Simulation summary

LiMnNbO4 in P4322 by LDA (remark: not the ground state) -> magnetization M 0.71 Bohr magnetons per atom
full-Heusler TiCo2Sn by PBEsol -> magnetization M 0.50 Bohr magnetons per atom; vs expt.: saturation moment per atom 0.49 μB